DFT results

Calculations on TaTiGe (No. 139) with r²SCAN yield an energy of formation of -0.48 eV per atom.
Calculations on Hg2CuTi-type Ti<sub>2</sub>CoGe with GGA-PBEsol yield a net moment of 0.75 μB per atom.
Calculations on InGaAlP<sub>3</sub> (No. 20) with r²SCAN yield a lowest optical phonon at the zone centre (negative if imaginary) of 76.50 cm⁻¹, a mean lattice thermal conductivity at 300 K of 28.89 W/(m K) and a mean lattice thermal conductivity at 300 K with a single isotope of each element of 29.16 W/(m K).
Calculations on Cd4ZnSeTe4 (I-4m2) with vdW-DF3-opt1 yield a theoretical smallest direct gap of 0.447 eV.
With GGA-PBEsol, we obtain for Ti<sub>2</sub>VZn (No. 65) a volume of 14.8 Å³ per atom.
Calculations on NaLi<sub>2</sub>BrI<sub>2</sub> (No. 139) (at 4 GPa) with AM05 yield a volume of 23.2 Å³ per atom.
Calculations on TiMnTe<sub>4</sub> (No. 164) (at 1.5 GPa) with rVV10 yield a lowest optical phonon at the zone centre (negative if imaginary) of 30.11 cm⁻¹.
Calculations on Zr<sub>2</sub>TiS<sub>2</sub>Se<sub>4</sub> (No. 164) with HSE12s yield a theoretical smallest direct gap of 0.637 eV.
With rigid-ion Morse (force field), we obtain for t-ZrO<sub>2</sub> (applied [100]–[001] shear of +4.5%) (remark: doubtful) an energy relative to the unstrained cell of 7.726 meV/atom and a shear stress of 4.982 GPa.
With r²SCAN, we obtain for W4Nb3Mo (Cm) a density of states within about 0.4 eV of the Fermi level of 0.524 states/eV per atom, a highest zone-centre vibration of the computed cell of 280.9 cm⁻¹ and an energy of mixing from WMo and WNb in the P21/m structure of -32.80 meV/atom.
Calculations on Re<sub>2</sub>Al (No. 139) with r²SCAN yield a resistivity times mean free path, ρλ (along c) of 13.66 10⁻¹⁶ Ω m².
With DD-RSH-CAM, we obtain for CsLiPdF<sub>6</sub> (No. 149) a theoretical band gap of 9.19 eV.
With r²SCAN+SOC, we obtain for AuCu<sub>5</sub>Ga<sub>2</sub> (No. 139) a density of states within about 0.2 eV of the Fermi level of 0.290 states/eV per atom.
With r²SCAN, we obtain for HgHfPd (No. 129) (remark: without LO-TO splitting) a top optical phonon of 170 cm⁻¹.
Calculations on Cs<sub>4</sub>KCuO<sub>2</sub>Se (No. 123) with r²SCAN yield a volume of 34.4 Å³ per atom.
With B3LYP+SOC, we obtain for HgZn3S4 (P-43m) (remark: without LO-TO splitting) a top optical phonon of 307 cm⁻¹.
With r²SCAN, we obtain for InGa<sub>3</sub>P<sub>2</sub>Sb<sub>2</sub> (No. 160) (applied [11-20]–[1-100] shear of +4.5%) a lowest optical phonon at the zone centre (negative if imaginary) of 31.68 cm⁻¹.
With GGA-PBEsol, we obtain for KSrMgIn (No. 216) (remark: without LO-TO splitting) a top optical phonon of 150 cm⁻¹.
Calculations on wurtzite AlAs (No. 186) (uniaxial strain ∥ [0001]: -3.6%) with PET-OMat-S (machine-learned potential) yield a volume of 23.0 Å³ per atom. Experimentally, unstrained AlAs (F-43m) has a volume of 22.67 Å³/atom (diffraction).
Calculations on Au<sub>2</sub>ZnGa<sub>2</sub> (No. 164) with HSE (remark: without LO-TO splitting) yield a top optical phonon of 225 cm⁻¹.
With HSE, we obtain for Pt<sub>2</sub>Al<sub>3</sub> (No. 139) a density of states within about 0.2 eV of the Fermi level of 0.192 states/eV per atom.
Calculations on ilmenite-type MgGeO<sub>3</sub> (No. 148) (+1% [0001] uniaxial strain, lateral dimensions fixed) with PET-OMat-S (machine-learned potential) yield an energy relative to the unstrained cell of 0.854 meV/atom and a uniaxial stress, positive in tension of 2.686 GPa.
With DFT-LDA, we obtain for Ba<sub>2</sub>ScAgO<sub>4</sub> (No. 123) an elastic constant C13 of 49.06 GPa, an elastic constant C33 of 227.1 GPa, an elastic constant C44 of 13.86 GPa and a Poisson's ratio (Hill average) of 0.337.
Calculations on MgAl<sub>2</sub>SnO<sub>6</sub> (No. 146) (under biaxial strain of +1.5% in the (0001) plane, other dimensions fixed) with PBE0-1/3 yield a theoretical band gap of 6.48 eV.
With GGA-PBEsol, we obtain for Ba<sub>2</sub>AgGa (No. 160) (remark: without LO-TO splitting) a top optical phonon of 153 cm⁻¹.
Calculations on Cu<sub>2</sub>InSnSb<sub>2</sub> (No. 160) (using the Au<sub>2</sub>InSnSb<sub>2</sub> cell parameters) with GGA-PBEsol yield a lowest optical phonon at the zone centre (negative if imaginary) of 44.15 cm⁻¹.
With r²SCAN, we obtain for Ge<sub>4</sub>Se<sub>3</sub>S (No. 8) a hole mass (harmonic mean over directions) of 1.837 m_e, a shear modulus (Hill average) of 7.04 GPa, a Young's modulus (Hill average) of 18.24 GPa, a Poisson's ratio (Hill average) of 0.295 and a longitudinal speed of sound in a polycrystal of 2.442 km/s.
Calculations on anhydrous copper nitroprusside (FeCuC<sub>5</sub>N<sub>6</sub>O) (+1.2% (001) biaxial strain) with WC yield a largest spin moment on one atom of 0.637 μB.
Calculations on Ag<sub>2</sub>CdGeS<sub>4</sub> (No. 121) (+2% [100] uniaxial strain, lateral dimensions fixed) with r²SCAN yield a lowest optical phonon at the zone centre (negative if imaginary) of 36.86 cm⁻¹.
With PET-OMAD-S (machine-learned potential), we obtain for W2RuPt (Cmmm) a lowest optical phonon at the zone centre (negative if imaginary) of 69.91 cm⁻¹.
With LAK, we obtain for Hf2Mo (Cmcm) a density of states within about 0.2 eV of the Fermi level of 1.013 states/eV per atom.
With GGA-PBEsol, we obtain for LaNiAuGa (No. 160) a lowest optical phonon at the zone centre (negative if imaginary) of 91.66 cm⁻¹.